Calculated properties

zinc-blende aluminium antimonide
functional: HSE06@PBE
calculated energy band gap: 1.79 eV
experiment: band gap = 1.6 eV (sphalerite, 298 K)

Hf2Sn2PI (P4mm, #99)
functional: PBEsol
calculated energy band gap: 0.00 eV

Sb2SeTe2 (R3m), +2% uniaxial strain along [11-20]
functional: HSE06
remark: doubtful
calculated energy band gap: 0.59 eV
experiment: unstrained Sb2SeTe2 (R-3m): band gap = 0.34 eV (296 K, optical transmission)

Sb8Te9 (R-3m, #166), +2% strain along [11-20], no Poisson relaxation
functional: PBE+D3(BJ)
calculated energy band gap: 0.00 eV

Mg3ZnO4 (Cmmm, #65)
functional: revPBE
calculated energy band gap: 3.49 eV

SnSi6C7 (R3m), at 4 GPa
functional: r2SCAN
calculated energy band gap: 0.96 eV

Hg4TeSe3 (P-43m), +3% biaxial strain in the (001) plane, other dimensions held
functional: mBJ
calculated energy band gap: 0.00 eV

HfSiO4 (Cmmm), -1.2% biaxial strain in the (100) plane
functional: GW (G0W0@PBE)
calculated energy band gap: 3.62 eV
experiment: unstrained HfSiO4 (amorphous): band gap = 6.0 eV

Li2VSe2 (P-4m2, #115), spins antiparallel between neighbouring (001) planes
functional: HSE06
calculated energy band gap: 0.00 eV

SnZnO2 (P4mm, #99)
functional: LDA
calculated energy band gap: 1.40 eV

LaYGa2S6 (R32, #155), under an applied pressure of 15 GPa
functional: PBE
calculated energy band gap: 0.74 eV

Ba3Bi2O6 (I4/mmm)
functional: PBE
calculated energy band gap: 0.39 eV

hcp Al (P63/mmc), +1.5% shear strain between [1-100] and [11-20]
functional: PBEsol
calculated energy band gap: 0.00 eV
experiment: unstrained Al (Fm-3m): band gap = 0 eV (a metal, no gap)

LaLuY2O6 (P3m1, #156)
functional: HSE06@PBE
calculated energy band gap: 5.93 eV

CsCl-type NdCd, (110) in-plane biaxial strain of +1%
functional: PBEsol
calculated energy band gap: 0.00 eV

cubic strontium titanium trioxide, +1% biaxial strain in (001), no Poisson relaxation
functional: PBE
calculated energy band gap: 1.75 eV
experiment: unstrained SrTiO3 (Pm-3m): band gap = 3.2 eV (bulk)

MgZn3O4 (P3m1)
functional: rSCAN
calculated energy band gap: 1.71 eV
experiment: MgZn3O4 (alloy, P63mc): band gap = 3.83 eV (film, optical absorption)

MnPt3 (Pm-3m), on the lattice of MnNi3
functional: PBE
calculated energy band gap: 0.00 eV

alpha-quartz silicon(IV) oxide, (11-20) in-plane biaxial strain of +2%
functional: HSE03
calculated energy band gap: 7.10 eV
experiment: unstrained SiO2 (quartz, P3121): band gap = 9.0 eV (approximate)

Mo4Se5S3 (Cm), +0.5% uniaxial strain along [010]
functional: HSE06@PBE
calculated energy band gap: 1.32 eV

Al3PAs2 (I-4m2, #119), +2.4% strain applied along the [001] axis
functional: WC
calculated energy band gap: 1.34 eV

TaMoS2Te2 (P-6m2)
functional: PBEsol
calculated energy band gap: 0.00 eV

Be3ZnO3Se (Pm, #6), keeping the Be3ZnO3S lattice
functional: PBEsol
remark: doubtful: the gap is so narrow that the bands may be crossed or inverted
calculated energy band gap: 0.08 eV

MoRu4 (P-6m2, #187), +2% biaxial strain in (0001), no Poisson relaxation
functional: PBEsol
calculated energy band gap: 0.00 eV